Calculated properties

MgMoN2 (P63/mmc) (+3% shear strain between [11-20] and [0001]) was studied in DD-RSH-CAM, where its computed smallest direct gap equals 2.486 eV and its optical transition energy (median) equals 5.996 eV. Within PBEsol, KUCuS3 (Cmcm) (+1.5% uniaxial strain along [001], other dimensions held) is found to have a density of states N(E) averaged over approximately E$_F$ ± 0.4 eV of 0.959 states/eV per atom, a spin polarisation in the vicinity of the Fermi level of 97.46 %, a maximum local spin moment of 1.788 Bohr magnetons, an E$_{strain}$ of 1.826 meV/atom and a uniaxial normal stress (compression negative) of 1.708 GPa. NiPbH6 (R-3m) (+1.2% biaxial strain in the (10-10) plane) was studied in HSE06+BSE, where its index of refraction n at a wavelength of 589 nm accounting for electron-hole attraction equals 3.351. Within PET-OMat-S (machine-learned potential), FeMgIn3 (Pm-3m) (remark: not the ground state) is found to have an E$_f$ of 0.2 eV atom⁻¹. HfMoS$_6$Sn (P3m1, no. 156) was studied in PBEsol+SOC, where its density of states N(E) averaged over approximately E$_F$ ± 0.2 eV equals 0.209 states/eV per atom. HfPt2Se4Te2 (Cm) (+2% biaxial strain in the (001) plane) was studied in r²SCAN+D3(BJ), where its density of states N(E) averaged over approximately E$_F$ ± 0.2 eV equals 0.123 states/eV per atom, its E$_{strain}$ equals 7.412 meV/atom and its mean in-plane normal stress in the tension-positive convention equals 2.407 GPa. Within r2SCAN, CoNiSi (Pnma, no. 62) (at 20 GPa) is found to have an atomic volume of 10 Å³/atom. Within GAM, HfMoNb$_2$S$_8$ (Imm2, no. 44) is found to have a computed band-gap energy of 0.0 eV. Mg3Hg4Se7 (R3m) (R3m order with 29% unlike pairs) was studied in PBEsol, where its E$_f$ equals -0.6 eV atom⁻¹. Within HSE06, cadmium monosulfide (R3m, no. 160) (at 3 GPa) is found to have an atomic volume of 24 Å³/atom. Experimentally, CdS (F-43m) at ambient pressure has a volume of 24.81 Å³/atom (diffraction). AlGeNi (F$\bar{4}$3m, no. 216) was studied in WC, where its density of states N(E) averaged over approximately E$_F$ ± 0.2 eV equals 0.348 states/eV per atom, its avg. Fermi velocity v$_F$ equals 8.789 10⁵ m/s, its Hill-averaged shear modulus G$_H$ equals 58.63 GPa, its Hill Young's modulus E$_H$ equals 153.2 GPa, its stiffness matrix element C11 equals 195.8 GPa and its stiffness matrix element C12 equals 100.2 GPa. Within r2SCAN, Al$_4$NP$_2$Sb (Pm, no. 6) (on the lattice of Ga4NP2Sb) is found to have a computed band-gap energy of 0.0 eV.